Computed values

K2NiF4-type Sr2SnO4 (space group I4/mmm), +2% biaxial strain in the (100) plane / DFT (PBEsol) / lattice parameter c 12.80 Å / D_calc 5.594 g/cm³ / average distance from each atom to its closest neighbor 2.162 Å / minimum distance from Sn to its nearest neighbors 2.007 Å / maximum distance from Sn to its first-shell neighbors 2.083 Å / ε⊥ (normal to the (100) plane) -0.998 % [observed: unstrained Sr2SnO4 (K2MgF4 type, I4/mmm): a = 4.037, c = 12.53 Å]
Ga3N2As (space group P3m1) / PBE+SOC / DOS within ~0.4 eV of EF 0.112 states/eV per atom
YScTe2 (space group R-3m) / DFT (PBEsol) / D_calc 6.146 g/cm³ / average distance from each atom to its closest neighbor 2.944 Å / unit-cell parameter a 4.197 Å / lattice parameter c 20.68 Å / Y-site bond length averaged over the 6 nearest neighbours 3.036 Å
ordered Mg0.25Hg0.25Zn0.5Te (space group P-4m2), -1.5% uniaxial strain along [100] / DFT (r2SCAN) / frequency of the lowest Γ-point optical mode (negative values denote imaginary frequencies) 25.79 1/cm
Cu3Au-type PtNi3 / DFT (PBE) / frequency of the lowest Γ-point optical mode (negative values denote imaginary frequencies) 150.3 1/cm
osbornite (TiN), +0.5% uniaxial strain along [110] / PET-OMAD-S (machine-learned potential) (remark: without LO-TO splitting) / highest-frequency Γ mode without LO–TO splitting 538 1/cm
Sc2BaSnO6 (space group R3) / DFT (PBE) / D_calc 5.327 g/cm³ / average distance from each atom to its closest neighbor 2.130 Å / unit-cell parameter a 5.641 Å / lattice parameter c 15.00 Å / Ba-site bond length averaged over the 3 nearest neighbours 2.568 Å
NiCu (space group Cmmm) / DFT (PBE) (remark: doubtful: the k-mesh, or the interpolation on it, may be too coarse) / DOS within ~0.2 eV of EF 0.847 states/eV per atom / average electron speed at the Fermi level 3.387 10⁵ m/s
Cu3Au-type NbIr3 / DFT (PBEsol) / D_calc 19.00 g/cm³ / average distance from each atom to its closest neighbor 2.745 Å / unit-cell parameter a 3.882 Å / Ir-site bond length averaged over the 12 nearest neighbours 2.745 Å [observed: density 18.8 g/cm³ (L12), a = 3.89 Å (diffraction)]
PtNi5Al2 (space group R-3m) / MACE-MPA-0 (machine-learned potential) / volume per atom 12.1 Å^3/atom
rhombohedral CsGeBr3 (space group R3m), on the lattice of CsGeCl3 / GW (G0W0@PBE) / calculated minimum direct energy gap 1.380 eV
Pt (space group Fm-3m) / DFT (PBEsol) / DOS within ~0.2 eV of EF 1.791 states/eV per atom / average electron speed at the Fermi level 4.319 10⁵ m/s / Hill-averaged shear modulus GH 67.43 GPa / modulus of elasticity (Hill average) 187.8 GPa / single-crystal elastic constant C11 360.5 GPa / single-crystal elastic constant C12 255.3 GPa [observed: shear modulus 60.8 GPa (fcc (A1)), Young's modulus 167 GPa (polycrystal, drawn), C11 346.7 GPa (single crystal, 300 K), C12 251 GPa (cubic, single crystal, 298 K)]
GaAlB2N4 (space group P3m1) / DFT (PBEsol) / DOS within ~0.2 eV of EF 0.349 states/eV per atom
MgCd2ZnTe4 (space group Cm), +2% biaxial strain in the (001) plane, other dimensions held / DFT (PBE) (remark: doubtful) / E_strained − E_unstrained 6.250 meV/atom
VPd3 (space group I4/mmm), on the lattice of MnPd3 / LAK / magnetic moment per atom 0.50 μB per atom
In3GaP4 (space group P-43m) / PBEsol+D3(BJ) / Hill-averaged shear modulus GH 35.62 GPa / modulus of elasticity (Hill average) 92.02 GPa / single-crystal elastic constant C11 104.8 GPa / single-crystal elastic constant C12 58.07 GPa / single-crystal elastic constant C44 47.27 GPa
NaH (space group Fm-3m), -2.4% uniaxial strain along [001] / PBE+D3(BJ) (remark: doubtful) / directionally averaged hole effective mass (harmonic mean) 1.484 m_e
Ba2SrPbO (space group P4/mmm), +2.4% biaxial strain in the (001) plane / DFT (PBE) / unit-cell parameter a 5.638 Å / lattice parameter c 5.177 Å / D_calc 5.909 g/cm³ / average distance from each atom to its closest neighbor 2.928 Å / minimum distance from Pb to its nearest neighbors 3.827 Å / maximum distance from Pb to its first-shell neighbors 3.986 Å
NiCu9 (space group P-6m2), -2% uniaxial strain along [11-20] / EAM (force field) / E_strained − E_unstrained 2.253 meV/atom / σ (uniaxial, tension positive) -3.212 GPa
MnS (space group I-4m2), +2% biaxial strain in the (001) plane, other dimensions held / PET-OMat-S (machine-learned potential) (remark: doubtful) / E_strained − E_unstrained 6.978 meV/atom / average of the two in-plane principal stresses (tension taken as positive) 2.401 GPa
TiWN (space group Cmmm) / DFT (PBE) / D_calc 10.99 g/cm³ / average distance from each atom to its closest neighbor 2.028 Å / unit-cell parameter a 6.976 Å / unit-cell edge length b 7.206 Å / lattice parameter c 2.953 Å / W-site bond length averaged over the 3 nearest neighbours 2.114 Å
Al3PAs2 (space group C222) / DFT (LDA) (remark: doubtful: it includes the strain energy of another functional's geometry) / formation energy -0.50 eV per atom
HgIn (space group R-3m), -1.5% biaxial strain in the (0001) plane / DFT (PBEsol) / DOS within ~0.2 eV of EF 0.442 states/eV per atom / average electron speed at the Fermi level 12.10 10⁵ m/s
Ag2TiWO6 (space group R3) / LDA+U (remark: doubtful) / average electron effective mass 1.42 m_e